Formula & Space group & System & Functional & Calculated band gap [eV] & lab value \\
\hline
Pb$_{2}$HgS$_{3}$ & #71 & - & AM05 & 0.00 & - \\
GeTiO$_{3}$ & #99 & under 12 GPa & PBEsol & 1.38 & - \\
AuSbO$_{2}$ & #12 & - & HSE06 & 2.43 & - \\
Nb$_{3}$S & #223 & - & PBEsol & 0.00 & - \\
ordered In$_{0.6}$Al$_{0.2}$Ga$_{0.2}$P$_{0.4}$As$_{0.6}$ & #6 & - & HSE06 & 1.04 & - \\
CoRh$_{3}$As$_{4}$P$_{4}$ & #1 & - & HSE06 & 0.61 & - \\
La2Pt8NiPd & P63/mmc & - & HSE06 & 0.00 & - \\
ordered HgSe$_{0.5}$Te$_{0.5}$ & #59 & - & BLYP & 0.00 & - \\
FeIn$_{4}$ & #229 & - & HSE06 & 0.00 & - \\
Ba3RuFe2S9 & P-3m1 & - & HSE06 & 0.00 & - \\
C$_{16}$H$_{4}$Br$_{4}$N$_{4}$ & #2 & +1.2% isotropic strain within the (100) plane & LDA & 1.57 & - \\
AgGaTe$_{2}$ & #160 & - & PBEsol & 0.00 & AgGaTe2 (chalcopyrite, I-42d): band gap = 1.32 eV (300 K) \\
Sn$_{3}$Se$_{2}$Te & #10 & - & PBEsol & 0.00 & - \\
NbSn$_{2}$Se$_{6}$ & #12 & under 1 GPa & TM & 0.00 & - \\
BaVAsO$_{6}$ & #149 & - & HSE06 & 2.95 & - \\
ordered Cu$_{2}$NiSi$_{0.5}$Ge$_{0.5}$O$_{5}$ & #8 & - & PBEsol & 0.00 & - \\
NaPbLaBr$_{6}$ & #143 & - & r²SCAN+rVV10 & 3.51 & - \\
Ti$_{2}$AlO & #194 & - & GAM & 0.00 & - \\
PdPt$_{2}$BiTe & #11 & - & PBEsol & 0.00 & - \\
MgZr$_{8}$ & #191 & - & v2-sregTM & 0.00 & - \\
LiGaSe$_{2}$ & #122 & - & HSE12 & 3.51 & band gap = 3.4 eV (powder, optical band gap) \\
Ga7As6Sb & R3m & +2% biaxial strain in the (0001) plane & HSE06 & 0.37 & - \\
AgZn$_{5}$ & #189 & - & r2SCAN & 0.00 & - \\
Sc$_{2}$Cd & #139 & - & vdW-DF-cx & 0.00 & - \\